Simulation summary

Calculations on tetragonal Li₃AgSc₈Ni₄ in No. 139 with PBEsol yield a volume of 18 Å³ per atom. Calculations on monoclinic GeIBr₂ in No. 12 (2 GPa) with PET-OMAD-S+D3(BJ) (machine-learned potential) yield a volume of 30 Å³ per atom. Calculations on monoclinic CaMg₅Se₆ in No. 12 (+1.6% equibiaxial strain in (100)) with WC yield a volume of 22 Å³ per atom. Calculations on Sc4AlInSi4 in P4/m with PET-MAD-S 1.6 (machine-learned potential) yield a volume of 18 Å³ per atom. With EAM (force field), we obtain for tetragonal Pd₂Co₃Pt₂Ni in No. 119 (+1.5% equibiaxial strain in (100)) a volume of 13 Å³ per atom. Calculations on cubic TiRuAl₂ in No. 216 (+0.75% equibiaxial strain in (111)) with r²SCAN yield a volume of 14 Å³ per atom. With r²SCAN, we obtain for Ga2Al2AsSb3 in C2 a volume of 28 Å³ per atom. When La2O2S (P-3m1) is measured, the volume is 19.70 Å³/atom (diffraction). With PBEsol, we obtain for hexagonal La2O2S in P-3m1 a volume of 19 Å³ per atom. With r²SCAN, we obtain for tetragonal Zr₅In₂Sn in No. 139 a volume of 22 Å³ per atom. Calculations on CrVZrN3 in P3m1 with r²SCAN (remark: doubtful) yield a volume of 10 Å³ per atom. With r²SCAN, we obtain for Ti2PSb in P63/mmc (-2% uniaxial strain along [11-20]) a volume of 18 Å³ per atom. In the lab, TaN (P-62m) shows a volume of 11.34 Å³/atom (diffraction). With AM05, we obtain for epsilon-tantalum nitride in No. 189 a volume of 11 Å³ per atom. With rMS-RPBEl, we obtain for trigonal HfPt₂P₂ in No. 164 a volume of 17 Å³ per atom. Calculations on monoclinic ZrHfS₃Se in No. 8 with rev-vdW-DF2 yield a volume of 23 Å³ per atom. In experiments on unstrained C7H11NO5 (P-1), the volume is 9.05 Å³/atom (295 K, diffraction). With r2SCAN+D3(BJ), we obtain for triclinic C₇H₁₁NO₅ in No. 2 (-1% uniaxial deformation along [010]) a volume of 9 Å³ per atom. As measured, unstrained C13H6Cl2N3O2 (P21/c) has a volume of 12.42 Å³/atom (293 K, diffraction). With rVV10, we obtain for monoclinic C₁₃H₆Cl₂N₃O₂ in No. 14 (-4.5% equibiaxial strain in (001)) a volume of 11 Å³ per atom. With GFN1-xTB (tight binding), we obtain for Mo2SSe3 in P3m1 (-3% biaxial strain in the (0001) plane) (remark: doubtful: it relaxed to a cell whose proportions differ from the given one's by over 8%) a volume of 19 Å³ per atom. With r²SCAN, we obtain for tetragonal PtRhCo₈ in No. 83 (+2% equibiaxial strain in (001)) a volume of 12 Å³ per atom. With PET-OMat-S (machine-learned potential), we obtain for rhombohedral AgIn₄I₅ in No. 166 a volume of 40 Å³ per atom. Calculations on Mg2Cd2TeSe3 in Cm with PET-OMAD-S (machine-learned potential) yield a volume of 29 Å³ per atom. Calculations on trigonal SrTlO₆I in No. 149 with r2SCAN-L yield a volume of 15 Å³ per atom. Calculations on cubic Mn₄FeRu₃Ni₄Sn₄ in No. 215 with HSE06 yield a volume of 14 Å³ per atom. Calculations on tetragonal Ni₆AlS₂ in No. 107 with PBEsol yield a volume of 12 Å³ per atom. Calculations on orthorhombic RbCsO₆ in No. 65 with r²SCAN yield a volume of 20 Å³ per atom.